Compound	Symmetry	System	lab value	Functional	Remark	Result
V5Al	Cmmm	at 20 GPa	-	DFT-PBEsol	-	lowest optical-branch frequency at the BZ center (negative for an imaginary mode) 163.5 cm⁻¹
orthorhombic TaNb$_{2}$Cr$_{2}$Mo	Cmmm	-2.4% isotropic strain within the (010) plane	-	DFT (r2SCAN)	-	density of states within about 0.2 eV of the Fermi energy 0.739 states/eV per atom; energy relative to the unstrained structure 20.29 meV per atom; ⟨σ$_{∥}$⟩ (tension positive) -9.488 GPa
hexagonal CuZnAs	P6$_{3}$mc	-	-	PET-MAD-S 1.6 (machine-learned potential)	-	enthalpy of formation -0.1 eV per atom
cubic MgHfPtZn	F$\bar{4}$3m	at a pressure of 10 GPa	-	DFT-PBEsol	-	lowest optical-branch frequency at the BZ center (negative for an imaginary mode) 116.4 cm⁻¹
orthorhombic Rh$_{3}$NiGa$_{2}$	Cmmm	-	-	HISS	-	net magnetic moment μ 0.3 Bohr magnetons per atom
Hf2SnSiO8	Cmm2	on the lattice of Hf2SnTiO8	-	DFT-PBEsol	-	calculated electronic band gap 2.4 eV
rhombohedral LuGa$_{2}$AlO$_{6}$	R$\bar{3}$	-	-	DFT-PBEsol	-	Debye temperature from elastic wave velocities 561.9 K
beta-Li3N	P63/mmc	-	Li3N (P6/mmm): volume = 11.36 Å³/atom (diffraction)	SevenNet-l3i5 (machine-learned potential)	-	atomic volume 9 Å3/atom
triclinic KGaGeBrCl$_{5}$	P1	-	-	DFT-PBEsol	-	atomic volume 29 Å3/atom
tetragonal ordered In$_{0.2}$Al$_{0.8}$Sb	I$\bar{4}$	-	-	r2SCAN+D3(BJ)	doubtful: it includes the strain energy of another functional's geometry	enthalpy of formation -0.2 eV per atom
ZrRuSi	Pnma	-	-	DFT (r2SCAN)	-	enthalpy of formation -1.0 eV per atom
cubic ZrIrCoAl	F$\bar{4}$3m	+2.4% isotropic strain within the (001) plane	-	hybrid DFT (HSE06)	-	net magnetic moment μ 0.2 Bohr magnetons per atom
monoclinic In$_{2}$PbBr$_{2}$I$_{2}$	C2/m	(100) in-plane biaxial strain of +2.4%, no out-of-plane cell relaxation	-	DFT (r2SCAN)	-	energy relative to the unstrained structure 4.393 meV per atom; ⟨σ$_{∥}$⟩ (tension positive) 0.700 GPa
Zr4Si3Ge5	Cm	-	-	DFT-PBEsol	-	atomic volume 17 Å3/atom
orthorhombic In$_{4}$AlSbP$_{4}$	Imm2	-	-	DFT (r2SCAN)	-	average nearest-neighbor distance around P (CN = 4) 2.545 Å
CdPbC4N4S4	C2	-	-	DFT-PBEsol	doubtful	hole effective mass (harmonic mean over directions) 2.827 m_e